Nb3Sb (Pm-3n): calculated and measured properties

Density: calculated: DFT-PBEsol 9.261 g/cm³; MS2 9.14 g/cm³; DFT-r2SCAN 9.03 g/cm³; DFT-PBE 8.972 g/cm³; DFT (LDA) 9.445 g/cm³ | experiment: 9.126 g/cm³ (β-W); 8.83 g/cm³ (β-W)
Lattice constant a: calculated: DFT (LDA) 5.203 Å; DFT-r2SCAN 5.278 Å; DFT-PBEsol 5.236 Å; DFT-PBE 5.292 Å | experiment: 5.262 Å (A15); 5.263 Å (β-W)
Debye temperature: calculated: PET-OMat-S (machine-learned potential) 307.1 K; DFT-PBE 380.8 K; DFT-PBEsol 395.4 K; DFT-r2SCAN 390.3 K; PET-OMAD-S (machine-learned potential) 379.5 K; SevenNet-0 (machine-learned potential) 355.8 K; r2SCAN, from the elastic constants 389 K | experiment: 345 K (by calorimetry)
Resistivity at 300 K: calculated: the Boltzmann equation for a metal (on r2SCAN's electron-phonon coupling, with PBEsol's spin-orbit correction) 74.01 μΩ cm; PBEsol + SOC 65 μΩ cm; DFT-PBEsol 62.93 μΩ cm; DFT-r2SCAN 69 μΩ cm | experiment: 72 μΩ cm (single crystal, 300 K, four-probe ac); 70 μΩ cm (single crystal, 295 K, spot-welded leads)
Electron-phonon coupling: calculated: PBEsol + SOC 0.3; linear response in PBEsol 0.33; DFT-r2SCAN 0.35; DFT-PBEsol 0.316 | experiment: 0.3 (polycrystal, by McMillan's formula, McMillan equation)
Superconducting temperature: calculated: r2SCAN, by McMillan's formula 0.14 K; DFT-r2SCAN 0.12 K; r2SCAN, by Allen and Dynes formula 0.14 K; PBEsol + SOC 0 K; isotropic Eliashberg theory in PBEsol 0 K; anisotropic Eliashberg theory in PBEsol 0 K | experiment: 0.2 K (A15, approximate value)